Relaxed structures from a DFT study of Mg on Pb's site in PbS (Fm-3m)

They can include metastable forms and reference structures, such as a clean host or a free molecule. Learned potentials proposed many of the starting structures, and made any amorphous part.

A periodic cell (MgPb26S27), relaxed in r2SCAN+rVV10:
54
Lattice="8.9129 0 -8.9129 0 8.9129 -8.9129 8.9129 8.9129 0" pbc="T T T"
S 8.909 8.912 -15.068
Pb 11.879 8.917 -14.86
S 11.881 11.876 -14.855
Pb 11.888 14.856 -14.855
S 14.865 14.856 -14.871
S 8.904 5.954 -11.87
Pb 11.877 5.952 -11.883
S 5.953 8.912 -11.877
Pb 8.898 8.918 -11.933
S 11.871 8.911 -11.878
S 8.902 11.866 -11.869
Pb 11.876 11.877 -11.884
S 14.849 11.874 -11.888
S 11.87 14.852 -11.873
Pb 14.848 14.854 -11.895
Pb 8.912 2.942 -11.84
Pb 8.911 14.884 -11.848
S 8.908 2.636 -8.912
Pb 5.988 2.942 -8.917
Pb 11.84 2.944 -8.91
S 5.954 5.951 -8.925
Pb 8.91 5.978 -8.919
S 11.864 5.957 -8.911
S 2.755 8.91 -8.91
Pb 5.886 8.922 -8.933
S 8.911 8.911 -8.917
Pb 11.934 8.921 -8.901
S 15.066 8.903 -8.916
S 5.954 11.866 -8.923
Pb 8.912 11.905 -8.913
S 11.86 11.868 -8.912
Pb 5.978 14.88 -8.915
Pb 11.845 14.889 -8.912
S 8.904 15.166 -8.913
Mg 8.911 17.821 -8.913
Pb 8.92 2.946 -5.989
S 5.956 2.963 -5.953
S 8.918 5.957 -5.959
S 11.872 8.911 -5.96
Pb 14.889 8.91 -5.981
Pb 5.945 11.88 -5.954
S 8.916 11.874 -5.961
Pb 8.914 14.886 -5.981
Pb 2.97 2.975 -5.941
S 2.966 5.948 -5.942
Pb 5.944 5.952 -5.948
S 5.945 8.912 -5.949
Pb 8.929 8.923 -5.893
S 2.959 2.968 -2.96
Pb 5.939 2.969 -2.971
S 5.938 5.944 -2.97
Pb 5.943 8.911 -2.968
Pb 11.848 8.914 -2.941
S 8.902 8.907 -2.767

A periodic cell (MgPb26S27, charge +2), relaxed in r2SCAN+rVV10 with forces of up to 0.12 eV/Å left:
54
Lattice="8.9129 0 -8.9129 0 8.9129 -8.9129 8.9129 8.9129 0" pbc="T T T"
S 8.361 8.909 -15.776
S 11.869 11.875 -14.859
Pb 11.84 14.805 -14.853
Pb 11.869 8.914 -14.817
Pb 14.816 11.956 -14.82
S 14.832 14.857 -14.837
Pb 8.923 3.009 -11.893
S 8.906 5.965 -11.898
S 11.873 8.913 -11.868
Pb 14.81 8.911 -11.883
S 8.907 11.863 -11.895
Pb 11.873 11.907 -11.876
S 14.86 11.867 -11.864
Pb 8.919 14.822 -11.891
S 11.883 14.867 -11.886
Pb 8.912 8.914 -11.82
Pb 14.844 14.799 -11.85
S 5.95 8.909 -11.721
S 8.979 2.845 -8.977
Pb 8.948 5.82 -8.958
S 9.004 8.903 -9.011
Pb 8.952 12.009 -8.955
S 8.97 14.96 -8.974
Pb 6.009 3.001 -8.879
Pb 11.89 3.011 -8.926
S 5.983 5.907 -8.89
S 11.89 5.966 -8.909
S 2.845 8.915 -8.929
Pb 5.877 8.912 -8.921
Pb 11.813 8.912 -8.917
S 5.986 11.921 -8.887
S 11.899 11.863 -8.906
Pb 6.009 14.823 -8.884
Pb 11.881 14.818 -8.927
S 15.774 8.906 -8.366
Pb 8.877 3.003 -6.012
S 8.886 5.901 -5.986
S 8.89 11.914 -5.986
Pb 8.873 14.824 -6.021
Pb 2.931 3.027 -5.937
S 5.922 2.969 -5.921
Pb 5.899 5.87 -5.909
S 2.95 5.958 -5.948
Pb 8.911 8.916 -5.892
S 11.71 8.918 -5.948
S 5.745 8.913 -5.755
Pb 14.595 8.913 -5.693
S 2.973 2.959 -2.972
Pb 2.96 5.92 -2.966
S 5.946 5.952 -2.957
Pb 5.935 3.025 -2.935
Pb 11.849 8.913 -2.947
S 8.93 8.915 -2.848
Mg 0.345 0.042 -0.349

A periodic cell (MgPb63S64), relaxed in r2SCAN+rVV10:
128
Lattice="-11.8838 0 11.8838 0 11.8838 11.8838 -11.8838 11.8838 0" pbc="T T T"
Pb -8.954 8.953 0.001
S -11.887 11.887 2.734
Pb -2.93 0.004 2.93
Pb -11.88 8.953 2.927
Pb -5.933 2.975 2.968
S -2.965 2.97 2.966
S -5.94 5.946 2.965
Pb -8.912 5.952 2.968
S -8.914 8.918 2.967
Pb -5.94 0.004 5.941
Pb -8.912 2.976 5.947
S -5.94 2.97 5.941
Pb -2.968 2.976 5.934
Pb -11.882 5.946 5.941
S -8.915 5.946 5.94
Pb -5.94 5.947 5.94
S -2.964 5.946 5.94
Pb -14.85 8.915 5.936
S -11.882 8.923 5.936
Pb -8.913 8.92 5.935
S -5.94 8.921 5.94
S -14.846 11.887 5.939
Pb -11.88 11.886 5.945
S -8.918 11.887 5.938
S -11.882 14.85 5.936
S -8.914 2.97 8.915
Pb -5.947 2.976 8.913
Pb -14.851 5.94 8.913
S -11.882 5.944 8.922
Pb -8.913 5.941 8.913
S -5.94 5.946 8.915
Pb -2.968 5.952 8.912
Pb -17.828 8.915 8.914
S -14.854 8.917 8.91
Pb -11.883 8.904 8.892
S -8.91 8.917 8.911
Pb -5.935 8.919 8.913
S -2.966 8.918 8.915
S -17.826 11.887 8.919
Pb -14.869 11.886 8.895
S -11.882 11.887 8.888
Pb -8.897 11.888 8.897
S -5.937 11.887 8.918
S -14.854 14.858 8.91
Pb -11.881 14.871 8.893
S -8.91 14.858 8.911
S -11.882 17.829 8.921
Pb -8.951 0.004 8.951
Pb -11.882 2.937 8.956
Pb 0 8.953 8.955
Mg -11.882 0.004 11.883
S -11.882 2.72 11.883
Pb -14.809 2.937 11.882
Pb -8.955 2.937 11.883
Pb -17.823 5.946 11.882
S -14.843 5.943 11.882
S -8.921 5.944 11.883
Pb -5.941 5.946 11.882
Pb -11.882 5.956 11.883
S -17.829 8.923 11.882
Pb -14.873 8.903 11.882
S -11.883 8.883 11.883
Pb -8.892 8.903 11.883
S -5.936 8.923 11.883
Pb -2.926 8.953 11.881
S -21.031 11.886 11.878
Pb -17.821 11.886 11.884
S -14.877 11.886 11.884
Pb -11.882 11.89 11.882
S -8.888 11.887 11.882
Pb -5.944 11.886 11.882
S -2.734 11.886 11.887
S -17.828 14.849 11.882
S -5.936 14.85 11.883
Pb -14.872 14.871 11.883
S -11.882 14.888 11.883
Pb -8.893 14.872 11.882
S -14.844 17.829 11.882
Pb -11.882 17.818 11.883
S -8.92 17.83 11.883
S -11.883 21.05 11.882
Pb -11.882 2.937 14.809
S -11.882 5.944 14.844
Pb -20.832 11.886 14.817
S -17.827 11.887 14.846
S -5.939 11.887 14.847
S -17.824 17.829 14.849
S -11.882 17.83 14.844
S -14.849 20.805 14.849
Pb -14.851 5.94 14.851
Pb -8.912 5.94 14.852
Pb -17.83 8.919 14.852
S -14.853 8.917 14.854
Pb -11.881 8.903 14.873
S -8.91 8.917 14.855
Pb -5.935 8.915 14.851
Pb -14.868 11.888 14.868
S -11.884 11.887 14.876
Pb -8.894 11.887 14.87
S -20.798 14.856 14.851
Pb -17.829 14.855 14.853
S -14.853 14.857 14.854
Pb -11.882 14.872 14.872
S -8.909 14.858 14.855
Pb -14.851 17.832 14.852
Pb -11.882 5.946 17.823
Pb -14.852 8.919 17.83
S -11.882 8.923 17.829
Pb -8.913 8.916 17.829
Pb -17.824 11.888 17.824
S -14.846 11.887 17.827
Pb -11.883 11.887 17.822
S -8.919 11.887 17.826
S -11.881 14.85 17.829
Pb -20.794 14.855 17.819
S -17.823 14.854 17.824
Pb -14.851 14.855 17.83
S -20.799 17.829 17.824
Pb -17.823 17.826 17.825
S -14.848 17.829 17.824
S -17.824 20.805 17.824
Pb -14.816 11.886 20.832
Pb -17.818 14.855 20.796
S -14.85 14.856 20.798
Pb -20.796 17.833 20.798
S -17.824 17.829 20.799
S -20.798 20.805 20.798
S -11.878 11.885 21.03

A periodic cell (MgPb26S27), relaxed in HSE06:
54
Lattice="8.9129 0 -8.9129 0 8.9129 -8.9129 8.9129 8.9129 0" pbc="T T T"
S 8.91 8.911 -15.052
Pb 11.873 8.916 -14.867
S 11.882 11.876 -14.859
S 14.865 14.86 -14.869
Pb 11.874 5.95 -11.878
S 8.902 5.957 -11.865
S 5.948 8.911 -11.874
Pb 8.896 8.917 -11.92
S 11.87 8.911 -11.876
Pb 5.943 11.884 -11.883
S 8.902 11.861 -11.865
Pb 11.874 11.879 -11.879
S 14.851 11.874 -11.887
S 11.869 14.86 -11.874
Pb 14.853 14.853 -11.887
Pb 8.91 2.941 -11.834
Pb 8.91 14.888 -11.842
S 8.909 2.646 -8.915
Pb 5.993 2.94 -8.917
Pb 11.834 2.943 -8.912
S 5.958 5.957 -8.923
Pb 8.91 5.992 -8.918
S 11.859 5.961 -8.909
S 2.771 8.91 -8.914
Pb 5.901 8.918 -8.933
S 8.91 8.913 -8.916
Pb 11.92 8.919 -8.898
S 15.049 8.907 -8.916
S 5.958 11.858 -8.922
Pb 8.914 11.879 -8.913
S 11.856 11.863 -8.909
Pb 5.985 14.887 -8.916
Pb 11.838 14.891 -8.914
S 8.909 15.156 -8.915
Pb 8.916 2.943 -5.994
S 5.952 2.96 -5.957
Pb 5.948 5.95 -5.951
S 8.916 5.963 -5.964
S 5.95 8.912 -5.954
S 11.868 8.912 -5.955
Pb 14.892 8.913 -5.982
Pb 5.948 11.88 -5.953
S 8.916 11.866 -5.965
Pb 8.913 14.89 -5.989
Pb 2.968 2.975 -5.944
S 2.967 5.949 -5.946
Pb 11.882 5.944 -5.947
Pb 8.929 8.92 -5.907
S 2.955 2.961 -2.96
S 5.939 5.947 -2.973
Pb 5.952 8.913 -2.963
Pb 11.845 8.914 -2.936
S 8.907 8.909 -2.782
Mg 8.91 8.91 0

A periodic cell (MgPb26S27, charge +2), relaxed in HSE06:
54
Lattice="8.9129 0 -8.9129 0 8.9129 -8.9129 8.9129 8.9129 0" pbc="T T T"
S 8.34 8.907 -15.766
S 11.863 11.877 -14.855
Pb 11.834 14.798 -14.857
Pb 11.919 8.914 -14.808
Pb 14.81 11.958 -14.815
S 14.833 14.86 -14.837
Pb 8.922 3.009 -11.883
S 8.91 5.963 -11.898
S 11.87 8.913 -11.867
Pb 14.799 8.913 -11.931
S 8.912 11.864 -11.895
Pb 11.87 11.911 -11.875
S 14.856 11.871 -11.858
Pb 8.919 14.822 -11.88
S 11.883 14.868 -11.885
Pb 8.914 8.912 -11.78
Pb 14.848 14.794 -11.844
S 5.945 8.909 -11.724
S 8.979 2.861 -8.979
Pb 8.952 5.831 -8.963
Pb 5.882 8.913 -8.951
S 8.998 8.902 -9.002
Pb 8.955 12.001 -8.959
S 8.971 14.937 -8.974
Pb 6.02 3.031 -8.871
Pb 11.879 3.01 -8.926
S 5.988 5.918 -8.891
S 11.891 5.964 -8.913
S 2.868 8.915 -8.935
Pb 11.775 8.912 -8.921
S 5.99 11.909 -8.889
S 11.9 11.866 -8.911
Pb 6.021 14.792 -8.876
Pb 11.871 14.819 -8.927
S 15.762 8.905 -8.347
Pb 8.869 3.033 -6.023
S 8.888 5.911 -5.99
S 8.891 11.902 -5.99
Pb 8.864 14.794 -6.033
Pb 2.925 3.032 -5.942
S 5.923 2.965 -5.922
Pb 5.895 5.868 -5.905
S 2.944 5.956 -5.944
Pb 8.941 8.917 -5.896
S 11.713 8.918 -5.942
S 5.759 8.913 -5.771
Pb 14.596 8.914 -5.692
S 2.973 2.959 -2.972
Pb 2.956 5.916 -2.963
S 5.942 5.949 -2.951
Pb 5.938 3.029 -2.93
S 8.937 8.916 -2.87
Pb 11.832 8.913 -2.929
Mg 0.346 0.052 -0.349

A periodic cell (MgPb26S27), relaxed in DD-RSH-CAM:
54
Lattice="8.9129 0 -8.9129 0 8.9129 -8.9129 8.9129 8.9129 0" pbc="T T T"
S 8.91 8.911 -15.058
S 11.882 11.876 -14.858
S 14.865 14.86 -14.869
Pb 11.874 5.949 -11.878
S 8.902 5.958 -11.865
S 5.947 8.911 -11.875
Pb 8.896 8.916 -11.92
S 11.869 8.911 -11.875
S 8.902 11.86 -11.865
Pb 11.874 11.88 -11.879
S 14.851 11.874 -11.887
S 11.869 14.861 -11.873
Pb 14.853 14.854 -11.887
Pb 8.91 2.941 -11.834
Pb 8.909 14.886 -11.842
S 8.91 2.637 -8.915
Pb 5.994 2.941 -8.917
Pb 11.834 2.944 -8.912
S 5.958 5.958 -8.923
Pb 8.91 5.988 -8.918
S 11.859 5.962 -8.908
S 2.765 8.911 -8.915
Pb 5.901 8.918 -8.932
S 8.91 8.913 -8.916
Pb 11.921 8.919 -8.898
S 15.055 8.907 -8.916
S 5.958 11.857 -8.922
Pb 8.914 11.883 -8.913
S 11.857 11.862 -8.908
Pb 5.986 14.886 -8.917
Pb 11.837 14.89 -8.914
S 8.909 15.166 -8.915
Pb 8.916 2.944 -5.994
S 5.952 2.96 -5.957
Pb 5.948 5.949 -5.952
S 8.916 5.964 -5.964
Pb 2.96 8.916 -5.954
S 5.951 8.912 -5.955
S 11.869 8.912 -5.955
Pb 14.892 8.913 -5.982
Pb 5.949 11.88 -5.953
S 8.917 11.865 -5.965
Pb 8.914 14.889 -5.989
Pb 2.969 2.975 -5.944
S 2.968 5.949 -5.946
Pb 11.882 5.944 -5.946
Pb 8.929 8.919 -5.907
S 2.955 2.96 -2.96
Pb 5.943 2.971 -2.97
S 5.939 5.947 -2.974
Pb 5.952 8.913 -2.963
Pb 11.845 8.914 -2.937
S 8.908 8.909 -2.776
Mg 8.91 8.91 0

A periodic cell (MgPb26S27, charge +2), relaxed in DD-RSH-CAM:
54
Lattice="8.9129 0 -8.9129 0 8.9129 -8.9129 8.9129 8.9129 0" pbc="T T T"
S 8.342 8.908 -15.77
S 11.864 11.876 -14.855
Pb 11.835 14.8 -14.857
Pb 11.904 8.915 -14.806
Pb 14.812 11.955 -14.816
S 14.834 14.862 -14.838
Pb 8.921 3.008 -11.883
S 8.911 5.965 -11.898
S 11.869 8.913 -11.866
Pb 14.797 8.912 -11.917
S 8.912 11.863 -11.895
Pb 11.871 11.912 -11.875
S 14.856 11.869 -11.857
Pb 8.918 14.823 -11.881
S 11.884 14.87 -11.885
Pb 8.916 8.912 -11.791
Pb 14.848 14.796 -11.844
S 5.948 8.908 -11.72
S 8.98 2.851 -8.979
Pb 8.949 5.832 -8.962
S 9.004 8.902 -9.008
Pb 8.953 12 -8.957
S 8.971 14.947 -8.974
Pb 6.019 3.022 -8.873
Pb 11.879 3.008 -8.925
S 5.986 5.918 -8.892
S 11.89 5.966 -8.913
S 2.865 8.915 -8.933
Pb 5.891 8.913 -8.941
Pb 11.785 8.912 -8.922
S 5.989 11.909 -8.89
S 11.9 11.864 -8.911
Pb 6.019 14.802 -8.878
Pb 11.871 14.821 -8.927
S 15.767 8.905 -8.35
Pb 8.871 3.023 -6.021
S 8.889 5.911 -5.989
S 8.892 11.902 -5.988
Pb 8.866 14.803 -6.032
Pb 2.925 3.031 -5.942
S 5.924 2.963 -5.923
Pb 5.896 5.872 -5.907
S 2.944 5.958 -5.944
Pb 8.93 8.917 -5.905
S 11.709 8.919 -5.944
S 5.754 8.913 -5.765
Pb 14.598 8.914 -5.695
S 2.973 2.956 -2.972
Pb 2.957 5.915 -2.964
S 5.942 5.95 -2.951
Pb 5.939 3.027 -2.93
S 8.935 8.916 -2.866
Pb 11.834 8.913 -2.93
Mg 0.346 0.051 -0.35
